DFT results

- FeCoB2 (space group Amm2): PBE electronic DOS in a window of about ±0.2 eV centered on the Fermi energy 0.627 states/eV per atom, average electron speed at the Fermi level 2.053 10⁵ m/s, spin polarisation in the vicinity of the Fermi level -29.72 %, highest spin moment of any atom 0.973 μB
- P-Ti₃AlC: PBEsol atomic volume 14.2 Å^3/atom
- filled skutterudite LaFe₄P₁₂, biaxial ε_∥ = +2.25%, (001) plane: LDA atomic volume 14.0 Å^3/atom; vs measured: unstrained LaFe4P12 (Im-3): volume = 14.13 Å³/atom (diffraction)
- InAlS3 (space group P63/mmc): PBEsol formation energy per atom -0.81 eV atom⁻¹